Simulation summary

r2SCAN+rVV10 gives C10H12N2O4S (P-1, No. 2) a theoretical lowest direct bandgap of 2.92 eV.
As measured, CsCdBr3 (P63/mmc) has an optical gap of 4.1 eV (experimental value quoted from earlier work). hybrid DFT (HSE06) gives cubic CsCdBr3 a theoretical lowest direct bandgap of 2.42 eV, a theoretical band gap with SOC of 1.82 eV and a theoretical minimum direct band gap with spin-orbit coupling of 2.22 eV.
hybrid DFT (HSE06) predicts that C22H25NO5S (P1, No. 1) has a theoretical lowest direct bandgap of 4.70 eV and a theoretical band gap with SOC of 4.70 eV.
hybrid DFT (HSE06) predicts that Ba2 Cd1 O7 Si2 (P-42_1m, No. 113) has a theoretical lowest direct bandgap of 5.44 eV and a theoretical band gap with SOC of 5.05 eV.
hybrid DFT (HSE06) gives As1 Hg1 P1 Sr2 (Cmc2_1, No. 36) a theoretical lowest direct bandgap of 0.84 eV, a theoretical band gap with SOC of 0.83 eV and a theoretical minimum direct band gap with spin-orbit coupling of 0.83 eV.
hybrid DFT (HSE06) gives C16H19BrO3 (P-1, No. 2) a theoretical lowest direct bandgap of 4.48 eV and a theoretical band gap with SOC of 4.48 eV.
hybrid DFT (HSE06) gives B2 Ca1 O6 Sr2 (R-3m, No. 166) a theoretical lowest direct bandgap of 5.22 eV and a theoretical band gap with SOC of 5.22 eV.
hybrid DFT (HSE06) predicts that Br6 Cd1 Li1 Y1 (P-31c, No. 163) has a theoretical lowest direct bandgap of 4.49 eV and a theoretical band gap with SOC of 4.39 eV.
hybrid DFT (HSE06) predicts that Be1 Ge1 Na2 Se4 (I-4, No. 82) has a theoretical lowest direct bandgap of 2.98 eV and a theoretical band gap with SOC of 2.91 eV.
hybrid DFT (HSE06) predicts that C11H9Cl2N3O (P-1, No. 2) has a theoretical lowest direct bandgap of 4.44 eV and a theoretical band gap with SOC of 4.41 eV.
hybrid DFT (HSE06) gives cubic K2MnF6 a theoretical lowest direct bandgap of 5.77 eV.
hybrid DFT (HSE06) gives Hg4 Mn1 Te5 (I-4, No. 82) a theoretical lowest direct bandgap of 0.69 eV.
GW (G0W0@r2SCAN) gives rhombohedral Ca3SiO5 (R3m) a theoretical lowest direct bandgap of 6.21 eV, a quasi-particle pole strength at the valence band top of 0.78 and a Z factor at the conduction band edge of 0.86.
DFT (r2SCAN) gives N2 S1 Sr2 (C2/c, No. 15) a theoretical lowest direct bandgap of 0.93 eV.
hybrid DFT (HSE06) predicts that O6 Sc1 Sr2 W1 (R-3, No. 148) has a theoretical lowest direct bandgap of 1.37 eV.
GW (G0W0@r2SCAN) gives Cd3 Hg1 Se4 (Pmn2_1, No. 31) a theoretical lowest direct bandgap of 1.25 eV, a quasi-particle pole strength at the valence band top of 0.75, a Z factor at the conduction band edge of 0.78, a theoretical band gap with SOC of 1.14 eV and a theoretical minimum direct band gap with spin-orbit coupling of 1.14 eV.
hybrid DFT (HSE06) predicts that SrAgBeF5 (Cmcm) has a theoretical lowest direct bandgap of 4.29 eV and a theoretical band gap with SOC of 4.25 eV.
hybrid DFT (HSE06) gives Lu2 Mo1 O6 (I4_1/acd, No. 142) a theoretical lowest direct bandgap of 3.58 eV and a theoretical band gap with SOC of 3.41 eV.
DFT (r2SCAN) predicts that SrCaYBiO6 (P-4n2) has a theoretical lowest direct bandgap of 2.97 eV and a theoretical band gap with SOC of 2.80 eV.
r2SCAN+U+rVV10 gives Cl6 Mg2 Ni1 (C2/m, No. 12) a theoretical lowest direct bandgap of 3.48 eV.
DFT (r2SCAN) predicts that Rb3KRh2O6 (C2/m) has a theoretical lowest direct bandgap of 0.69 eV.
hybrid DFT (HSE06) predicts that F5 Hg2 Sb1 (P1, No. 1) has a theoretical lowest direct bandgap of 3.15 eV, a theoretical band gap with SOC of 3.14 eV and a theoretical minimum direct band gap with spin-orbit coupling of 3.19 eV.
hybrid DFT (HSE06) gives niningerite (MgS) a theoretical lowest direct bandgap of 4.83 eV and a theoretical band gap with SOC of 3.77 eV.
DFT (r2SCAN) predicts that B1 Cs1 K2 O3 (Pmmn, No. 59) has a theoretical lowest direct bandgap of 3.64 eV.